DFT results

SrSnNbTiO6 in F-43m, at 7.5 GPa by r²SCAN+rVV10 => D(E) averaged from about 0.2 eV below to about 0.2 eV above EF 0.243 states/eV per atom
TiTaW2Mo4 in P4/mmm, +2.25% (001) biaxial strain, out-of-plane dimension fixed by vdW-DF2 => D(E) averaged from about 0.2 eV below to about 0.2 eV above EF 0.677 states/eV per atom, energy difference ΔE with respect to the unstrained lattice 26.60 meV atom⁻¹, half-trace of the in-plane stress tensor (compression negative) 10.24 GPa
Ag9Sn5 in P3m1 by GGA-PBEsol => mass per unit volume 9.216 g/cm^3, average distance from each atom to its closest neighbor 2.895 Å, unit cell dimension a 3.088 Å, unit-cell parameter c 34.13 Å, d_avg (Sn site to first-shell neighbours) 3.063 Å
Hf2GeSiO8 in I-4 by SevenNet-l3i5 (machine-learned potential) => enthalpy of formation -2.85 eV per atom
IrAl2 in Fm-3m by r²SCAN => mass per unit volume 8.165 g/cm^3, average distance from each atom to its closest neighbor 2.533 Å, unit cell dimension a 5.851 Å, average distance from the Ir site to its 8 nearest neighbors 2.533 Å
PbCdS2O6 in Pm, -0.75% (001) biaxial strain by GGA-PBEsol => unit cell dimension a 4.330 Å, lattice parameter b 5.197 Å, unit-cell parameter c 6.241 Å, mass per unit volume 5.973 g/cm^3, average distance from each atom to its closest neighbor 1.733 Å, shortest center-to-vertex distance in the O coordination polyhedron 1.535 Å
otavite (CdCO3) in R-3c by optB88-vdW => atomic volume 11.8 A^3/atom; vs experiment: volume 11.39 Å³/atom (diffraction)
Pb2Si2CGe3 in Cmm2 by LDA => enthalpy of formation 0.45 eV per atom
W3Co3Ge2Si in P-62m by LDA => D(E) averaged from about 0.2 eV below to about 0.2 eV above EF 1.350 states/eV per atom, spin polarization near EF -3.85 %, highest spin magnetic moment among all atomic sites 0.073 μ_B
Cs2YAsSe in P-6m2 by PET-OMat-S (machine-learned potential) (remark: doubtful: it relaxed to a cell whose proportions differ from the given one's by over 8%) => enthalpy of formation -0.69 eV per atom
germanium carbide (GeC) in P3m1, -4.5% (0001) biaxial strain by MACE-MPA-0 (machine-learned potential) => energy difference ΔE with respect to the unstrained lattice 67.49 meV atom⁻¹, half-trace of the in-plane stress tensor (compression negative) -20.39 GPa
ZrTiN2 in C2 by GGA-PBE => D(E) averaged from about 0.4 eV below to about 0.4 eV above EF 0.399 states/eV per atom
Li2NdMnCu in P4/nmm by GGA-PBE => enthalpy of formation 0.16 eV per atom
TiPb2S6 in P-3m1, +1.5% biaxial strain in the (0001) plane by PBE+D3(BJ) => atomic volume 22.2 A^3/atom
HfZrSe4 in P21/m, uniaxial strain ε = -1% along [100] by r²SCAN => unit cell dimension a 7.273 Å, lattice parameter b 3.964 Å, unit-cell parameter c 10.02 Å, mass per unit volume 6.968 g/cm^3, average distance from each atom to its closest neighbor 2.689 Å, shortest center-to-vertex distance in the Se coordination polyhedron 2.655 Å
dicopper sulfide (Cu2S) in P43212, uniaxial strain ε = +0.5% along [110] by r²SCAN => lowest zone-center optical phonon frequency (negative if imaginary) 51.67 cm-1